Calculated properties

Nb3Te4 [P63/m], (0001) surface, 5.4 Å film / GGA-PBEsol / vacuum work function: 4.51 eV
AgCo (11-20) [No. 166], 6.7 Å thick layer / GGA-PBEsol / vacuum work function: 4.42 eV
hcp iridium (10-10), 9.4 Å thick layer / GGA-PBEsol / vacuum work function: 5.67 eV; vs experimental value: Ir (fcc (A1), Fm-3m): work function = 5.4 eV
Pt2GeSi [P21/m], (010) surface, 3.6 Å film / GGA-PBEsol / vacuum work function: 4.86 eV
fluorite-type nickel disilicide (111), 9.3 Å thick layer / GGA-PBE / vacuum work function: 4.55 eV; vs experimental value: NiSi2 (Fm-3m): work function = 5.03 eV
Ti2CN (11-20) [No. 166], 6.0 Å thick layer / GGA-PBEsol / vacuum work function: 3.79 eV
η-Hf3N2 (11-20) [No. 166], 9.6 Å thick layer / rev-vdW-DF2 / vacuum work function: 3.39 eV
copper (110) [No. 225], 3.9 Å thick layer / GGA-PBE / vacuum work function: 4.43 eV; vs experimental value: work function = 4.7 eV (fcc, (110) face)
platinum(II) oxide (101) [No. 131], 5.3 Å thick layer / HSE06 hybrid DFT (remark: doubtful) / vacuum work function: 5.83 eV
WGeSi (010) [No. 42], 20.9 Å thick layer / GGA-PBE / vacuum work function: 4.36 eV
Pt2Ni3Cu, (001) film, about 12 Å thick ({101} on the underlying tetragonal axes) / GGA-PBE (remark: doubtful) / vacuum work function: 5.28 eV
NiRuSi4 (101) [No. 123], 6.4 Å thick layer / r²SCAN+rVV10 / vacuum work function: 5.17 eV
rock-salt SnSb [Fm-3m], (001) surface, 15.5 Å film / GGA-PBE / vacuum work function: 4.22 eV
Y2C2IBr [No. 8], free-standing 2D crystal, 1-layer / DFT-LDA (remark: doubtful) / vacuum work function: 4.82 eV
Bi2InTl (100) [No. 51], 4.8 Å thick layer / GGA-PBEsol / vacuum work function: 3.89 eV
B2 GaCo [Pm-3m], (110) surface, 12.2 Å film / GGA-PBE / vacuum work function: 4.82 eV
TaTiGe2Si2 (110) [No. 22], 8.5 Å thick layer / r2SCAN meta-GGA / vacuum work function: 4.17 eV
VNb3C2 (11-20) [No. 156], 7.7 Å thick layer / r2SCAN meta-GGA / vacuum work function: 3.34 eV
iridium oxide, slab cut parallel to the (001) plane, ~10 Å thick, outermost Ir replaced by Ge / GGA-PBEsol / vacuum work function: 5.95 eV
AlGaAu (110) [No. 216], 4.3 Å thick layer / GGA-PBE / vacuum work function: 4.42 eV
CuCrBr4 [P2/m], sheet, 2 layers / vdW-DF2 / vacuum work function: 5.77 eV
C49 titanium disilicide (100), 7.1 Å thick layer / r2SCAN meta-GGA / vacuum work function: 4.34 eV; vs experimental value: TiSi2 (Fddd): work function = 3.95 eV
ZrNbCN [R3m], (11-20) surface, 4.8 Å film / GGA-PBEsol / vacuum work function: 3.56 eV
CaF2-type cobalt disilicide (111), 12.3 Å thick layer / GGA-PBEsol / vacuum work function: 5.06 eV; vs experimental value: CoSi2 (Fm-3m): work function = 4.77 eV (photoemission in ultrahigh vacuum)